SevenNet-0 (machine-learned potential) run on Pb3Nb2O8 [R-3m] finished: elastic stiffness coefficient c11 = 79.83 GPa, elastic stiffness coefficient c12 = 45.77 GPa, elastic stiffness coefficient c13 = 56.80 GPa, elastic stiffness coefficient c33 = 165.2 GPa, elastic stiffness coefficient c44 = -7.88 GPa
DFT-PBEsol run on trigonal NbCo2NiSi5 [P3m1] finished: formation energy per atom = -0.54 eV atom⁻¹
MACE-MPA-0 (machine-learned potential) run on tetragonal Ca4Zn2N2BiSb [P4/mmm] finished: Voigt–Reuss–Hill shear modulus = 36.85 GPa, Young's modulus (Voigt–Reuss–Hill average) = 91.03 GPa, elastic stiffness coefficient c11 = 97.40 GPa, elastic stiffness coefficient c12 = 21.58 GPa, elastic stiffness coefficient c13 = 41.89 GPa, elastic stiffness coefficient c33 = 119.5 GPa
MACE-MPA-0 (machine-learned potential) run on rhombohedral Nb2Cr3Fe [R-3m] finished: formation energy per atom = -0.05 eV atom⁻¹
mBJ run on orthorhombic LaSc3O6 [Imm2], under biaxial strain of +1% in the (010) plane, other dimensions fixed finished: directionally averaged hole effective mass (harmonic mean) = 1.443 m₀
CHGNet 0.3.0 (machine-learned potential) run on trigonal Cu2FeAlO4 [P-3m1] finished: volume = 10.8 A^3/atom
SevenNet-l3i5 (machine-learned potential) run on monoclinic HgTl2PbBr4 [C2/m], -1% biaxial strain parallel to (100) (remark: doubtful: it relaxed to a cell whose proportions differ from the given one's by over 8%) finished: elastic strain energy = 0.267 meV/atom, average in-plane stress (σxx + σyy)/2 (tensile > 0) = -0.114 GPa
DFT-HSE06 run on trigonal Ta3Zr2CN4 [P3m1] finished: volume = 11.4 A^3/atom
rev-vdW-DF2 run on orthorhombic CaLi4P2 [Cmmm] finished: volume = 17.8 A^3/atom
PET-OMat-S (machine-learned potential) run on PtIn3 [I4/mmm] (remark: doubtful: the cell is unstable against strain in DFT) finished: elastic stiffness coefficient c11 = 48.57 GPa, elastic stiffness coefficient c12 = 81.15 GPa, elastic stiffness coefficient c13 = 51.96 GPa, elastic stiffness coefficient c33 = 73.60 GPa, elastic stiffness coefficient c44 = -12.55 GPa
DFT-PBEsol run on tetragonal NaPbSeF [P4/nmm] (remark: doubtful: the cell is unstable against strain in DFT) finished: compression modulus = 47 GPa
N12-SX run on tetragonal Y4Rh3Pt [P4/mmm] finished: D(E) averaged from about 0.2 eV below to about 0.2 eV above EF = 0.358 states/eV per atom
SevenNet-0 (machine-learned potential) run on Na3Mn2SbO6 [C2/m] finished: volume = 12.2 A^3/atom; vs experimental value: volume = 11.72 Å³/atom (298 K, diffraction)
DFT-r2SCAN run on hexagonal Ta4AuC2As [P-6m2], +1.6% biaxial strain parallel to (0001) finished: volume = 14.8 A^3/atom
r2SCANh run on tetragonal NaCu2VS4 [P-42m], uniaxially strained by +1.2% along [110] finished: calculated band gap Eg = 1.79 eV
DFT-r2SCAN run on tetragonal V2Fe2PtNi3 [I4mm], constrained to the Mn2Fe2PtNi3 lattice (remark: doubtful: it relaxed to a cell whose proportions differ from the given one's by over 8%) finished: net magnetic moment μ = 1.30 μB/atom
HSE06+D3(BJ) run on triclinic C10H12Sb2O4 [P-1] finished: formation energy per atom = -0.17 eV atom⁻¹
r2SCAN+D3(BJ)-ATM run on C14H14I2N2OZn [P-1] (remark: doubtful) finished: directionally averaged hole effective mass (harmonic mean) = 2.801 m₀
DFT-r2SCAN run on Ag2ZnSiS4 [I-4] finished: lowest ω_opt(Γ) (< 0 if imaginary) = 37.54 1/cm
HSE06+D3 run on tetragonal Ga5H9 [I4mm], external pressure of 0.5 GPa finished: cell parameter a = 8.599 Å, calculated density = 2.659 g/cc, average nearest-neighbor distance = 1.594 Å, shortest Ga nearest-neighbour distance = 1.516 Å, maximum distance from Ga to its first-shell neighbors = 1.529 Å
DFT-PBEsol run on orthorhombic FrCsMnF5 [Pmmm], constrained to the FrRbMnF5 lattice (remark: doubtful) finished: electron effective mass = 6.72 m₀
DFT-r2SCAN run on Sr2IrO4 [I4/mmm] finished: formation energy per atom = -2.17 eV atom⁻¹
DFT-PBEsol run on Mn4CoRh7Al4 [P-43m] finished: D(E) averaged from about 0.4 eV below to about 0.4 eV above EF = 0.565 states/eV per atom, DOS spin polarization near EF = 77.15 %, maximum site-projected spin moment = 3.258 μ_B
DFT-HSE06 run on rhombohedral Ir3Al3Si [R-3m] finished: volume = 14.5 A^3/atom